LiYMgWO6 in #4 | r²SCAN | formation enthalpy: -2.94 eV per atom
SeF4 in #19 | r²SCAN+D4 | total magnetic moment per atom: 0.00 μB/atom
CoNi3Ga in #166 | Meep, on r²SCAN | wire-grid polarisation extinction ratio for 248 nm light: 26.8 dB | TM transmittance of the wire-grid polarizer at 248 nm: 44 %
SbTe2Se6 in #12 | Eliashberg theory (on r²SCAN's linear response, with PBEsol's spin-orbit correction) | clean-limit London penetration depth (r2SCAN, with any spin-orbit correction): 151 nm | clean-limit coherence length (r2SCAN, with any SOC correction): 58 nm | λ_ep⟨(ħω)²⟩ in r²SCAN, including any correction for spin–orbit coupling: 68 meV² | logarithmic moment ω_log of the Eliashberg spectral function at the r2SCAN level, after any spin-orbit correction: 7.0 meV
YPdAu2 in #123, spin-orbit: if heavy | Eliashberg theory (on r²SCAN's linear response, with PBEsol's spin-orbit correction) | clean-limit coherence length (r2SCAN, with any SOC correction): 390 nm | λ_ep⟨(ħω)²⟩ in r²SCAN, including any correction for spin–orbit coupling: 42 meV²
La2CrO6 in C2/c | HSE06 | calculated E_gap: 3.29 eV [lab value: band gap 2.39 eV (powder, diffuse reflectance absorption edge)]
MgZn2O3 in #36, (310) surface | r²SCAN | surface energy γ: 1.24 J m-2
famatinite-type Cu3AsSe4 | r²SCAN | 300 K resistivity of 8-nm-wide square nanowires from r2SCAN, corrected for spin-orbit interaction where applicable: 126.0 μΩ-cm | electron Drude lifetime τ_D at room temperature from r2SCAN, with spin–orbit correction if any: 20.0 fs | phonon contribution to the resistivity at 77 K from Ziman's formula with the r2SCAN functional and any spin-orbit coupling (SOC) correction: 13.03 μΩ-cm | r2SCAN plasma energy including any spin-orbit correction: 1.87 eV | relative increase in electron-phonon resistivity with temperature at room temperature in r²SCAN (spin-orbit correction included, if any): 0.352 % per K | resistivity along the most resistive direction divided by that along the least resistive (r²SCAN, any spin-orbit correction included): 1.23
PbZr2O6 in #162 | B3LYP | static relative permittivity: 27.5
stannite Cu2CdSiTe4 in I-42m | r²SCAN+rVV10 | BTE-calculated LTC along the a axis at room temperature using r2SCAN: 5.43 W/m·K | phonon thermal conductivity along b at room temperature from r²SCAN Boltzmann transport calculations: 5.43 W/m·K | lattice thermal conductivity along the c axis at room temperature (BTE, r2SCAN): 4.28 W/m·K | phonon mean free path at 50% cumulative lattice thermal conductivity at room temperature (BTE, r2SCAN): 121.6 nm | average lattice thermal conductivity κ_L at room temperature without isotope scattering (Boltzmann transport equation, r2SCAN): 5.12 W/m·K | fractional four-phonon contribution to the inverse lifetime of heat-carrying phonons at room temperature from Boltzmann transport theory at the r2SCAN level: 17.3 %
La3RhPd in #14, (011) surface | r²SCAN | surface energy γ: 0.73 J m-2
In3SbTe2 in I4/mmm | r²SCAN+rVV10 | ρ: 6.93 g cm⁻³ | ΔE vs. competing phases: 51 meV/atom | atomization energy per atom: 2.93 eV per atom | density of states at the Fermi level: 0.29 per eV per atom
Cu2CoTeO6 in #24 | HSE06 | calculated smallest valence-to-conduction band separation at the same k-point: 2.81 eV | ρ: 6.20 g cm⁻³
SnGeSi2 in #122 | HSE06 | calculated E_gap: 1.05 eV
Ho4Zr3O12 in #2 | HSE06 (remark: 4f levels left out) | calculated smallest valence-to-conduction band separation at the same k-point: 5.99 eV
TlBSe3 in Cc | r²SCAN+rVV10 | BTE-calculated LTC along the a axis at room temperature using r2SCAN: 0.33 W/m·K | phonon thermal conductivity along b at room temperature from r²SCAN Boltzmann transport calculations: 0.21 W/m·K | lattice thermal conductivity along the c axis at room temperature (BTE, r2SCAN): 0.67 W/m·K | phonon mean free path at 50% cumulative lattice thermal conductivity at room temperature (BTE, r2SCAN): 2.3 nm | average lattice thermal conductivity κ_L at room temperature without isotope scattering (Boltzmann transport equation, r2SCAN): 0.40 W/m·K | fractional four-phonon contribution to the inverse lifetime of heat-carrying phonons at room temperature from Boltzmann transport theory at the r2SCAN level: 25.9 %
Cd2ZnSe2S in #36, (310) surface | r²SCAN | surface energy γ: 0.37 J m-2
Ca2W3O8 in Cm | strained cells' stresses (r²SCAN+U) | AMSET input longitudinal modulus: 229 GPa
Ca3CdTe4 in #215 | r²SCAN+rVV10, harmonic | lowest Γ-point optical phonon frequency (r2SCAN, negative if imaginary): 35 cm^-1 | ω_max(Γ) (r2SCAN, no LO-TO splitting): 201 cm^-1 | lowest r2SCAN vibrational frequency among modes that double the unit cell (negative for an imaginary mode): 20 cm^-1 | most negative vibrational frequency with the r2SCAN meta-GGA (0 if all frequencies are real): 0 cm^-1 | ω_max (r2SCAN): 224 cm^-1 | centre of gravity of the r²SCAN vibrational density of states: 116 cm^-1
CaMgZnAs2 in P3m1, temperature: 300, mass of: Ca, mass: 24.3 | Boltzmann equation in r²SCAN+rVV10, with Ca's mass set to 24.3 | directionally averaged κ_L at room temperature from the r2SCAN phonon BTE with one element's mass altered: 4.74 W/m·K | phonon thermal conductivity κ_ph in the highest-κ direction at room temperature, from the Boltzmann equation with r2SCAN and a modified mass for one element: 5.24 W/m·K | r2SCAN BTE phonon thermal conductivity κ_ph in the direction of poorest heat conduction at room temperature, with one element assigned a different mass: 3.74 W/m·K | κ_lat anisotropy ratio (max/min) at room temperature from the r2SCAN phonon BTE with mass substitution on a single element: 1.40 | direction-averaged κ_L at room temperature without isotope scattering (r2SCAN phonon BTE, modified atomic mass for one element): 4.82 W/m·K | mean fractional linewidth ⟨Γ/ω⟩ at room temperature from the phonon BTE (r2SCAN, one element assigned a different mass): 1.43 %
Li2SnTeO6 in #34 | r²SCAN+rVV10 | calculated E_gap: 3.12 eV [lab value: band gap 4.0 eV]
Y2B4C in #55 | r²SCAN | V/N: 11.5 Å^3/atom
MgAlON in #29 | r²SCAN | BTE-calculated LTC along the a axis at room temperature using r2SCAN: 71.90 W/m·K | phonon thermal conductivity along b at room temperature from r²SCAN Boltzmann transport calculations: 57.68 W/m·K | lattice thermal conductivity along the c axis at room temperature (BTE, r2SCAN): 76.83 W/m·K | phonon mean free path at 50% cumulative lattice thermal conductivity at room temperature (BTE, r2SCAN): 128.3 nm | average lattice thermal conductivity κ_L at room temperature without isotope scattering (Boltzmann transport equation, r2SCAN): 73.13 W/m·K | fractional four-phonon contribution to the inverse lifetime of heat-carrying phonons at room temperature from Boltzmann transport theory at the r2SCAN level: 3.1 %
Sc3Co4P4 in #71, gap: HSE06 | Meep, on r²SCAN | mask ΔBF between two pitches: 5.9 nm | dense-line contrast of the mask: 96.6 %
Pr4N3Br in #194 | r²SCAN (remark: 4f levels left out) | calculated E_gap: 0.00 eV
Sc4CSb2 in #139 | r²SCAN | middle principal plasma frequency normalised by the highest: 1 | solar absorptance α_s (flat surface): 57 % | daylight transmittance at a film thickness of 10 nm: 43 % | plasmonic quality factor −ε_1/ε_2 at 633 nm: 0.00 | optical reflectance for 633 nm light: 33 % | difference in reflectivity between polarization directions at a wavelength of 633 nm: 5 points
Rb2CdSiSe4 in I-42m | r²SCAN+rVV10 | V/N: 28.6 Å^3/atom
TiBe in #221 | r²SCAN | formation enthalpy: -0.16 eV per atom
Mg4V2O9 in P-3c1 | HSE06 | lattice thermal conductivity along the most conductive direction at room temperature from the Boltzmann transport equation with HSE06: 5.42 W/m·K
CaLaN4 in #123 | r²SCAN | bulk modulus K: 108 GPa
3R-CuFeO2 | r²SCAN+U (remark: without scattering by spins) | κ_L along a at room temperature (BTE, r2SCAN+U): 16.96 W/m·K | b-axis κ_L at room temperature from the phonon BTE with r2SCAN+U: 16.96 W/m·K | r²SCAN+U Boltzmann transport lattice thermal conductivity κ_lat along [001] at room temperature: 33.86 W/m·K | maximum directional κ_L at room temperature from the r2SCAN+U phonon Boltzmann transport equation: 33.86 W/m·K | average κ_L at room temperature without isotope scattering (r2SCAN+U, phonon BTE): 22.94 W/m·K [lab value: thermal conductivity 6 W/(m K) (304 K), thermal conductivity 8.6 W/(m K) (301 K)]
ZnGa2TeS3 in #10 | r²SCAN+rVV10 | modulus of rigidity: 19 GPa | modulus of elasticity: 49 GPa